Computed values

## CrAgS2 (space group #160), biaxially strained by -4.5% in the (0001) plane, cell otherwise fixed
DFT (PBEsol) results
mean distance to the nearest neighbour: 2.315 Å
shortest distance from S to its first shell of neighbours: 2.295 Å
longest distance from S to its first shell of neighbours: 2.576 Å

## 1T-TiSe2, biaxially strained by -3.6% in the (0001) plane, cell otherwise fixed
PBE+D3(BJ) results
density of states within about 0.2 eV of the Fermi level: 0.338 states/eV per atom
mean Fermi velocity: 4.995 10⁵ m/s
energy relative to the unstrained cell: 26.36 meV/atom
mean in-plane stress, positive in tension: -5.951 GPa

## TiSiO4 (space group #65), uniaxial [001] strain of -1%
DFT (PBE) results
energy relative to the unstrained cell: 1.364 meV/atom
uniaxial stress, positive in tension: -4.516 GPa

## wurtzite GaN (space group #186), shear strain of +3% between the [1-100] and [0001] directions
HSE06@PBE results
calculated smallest direct gap: 3.129 eV
measured: unstrained GaN (wurtzite, P63mc): band gap 3.4 eV (optical)

## Fe2Co3Ni3 (space group P4mm)
DFT (PBEsol) results
density of states within about 0.2 eV of the Fermi level: 0.794 states/eV per atom
spin polarisation near the Fermi level: -56.19 %
largest spin moment on one atom: 2.675 μB

## B3 AlSb, uniaxial [110] strain of -2.4%
DFT (PBEsol) results
lowest optical phonon at the zone centre (negative if imaginary): 312.2 cm⁻¹
mean electronic relative permittivity: 11.79
measured: unstrained AlSb (F-43m): electronic permittivity 10.24 (300 K)

## SnSiO4 (space group #20)
SevenNet-l3i5 (machine-learned potential) results
bulk modulus: 8 GPa

## ScAlO3 (space group #156), external pressure of 4.5 GPa
GW (G0W0@PBE) results
calculated band gap: 5.68 eV